Benchmark for C5H9N9 (P21/m)

### Volume
| source | value | notes |
|---|---|---|
| experiment | 9.32 Å³/atom | 200 K, diffraction |
| r²SCAN+rVV10 | 8.55 Å³/atom | calculated |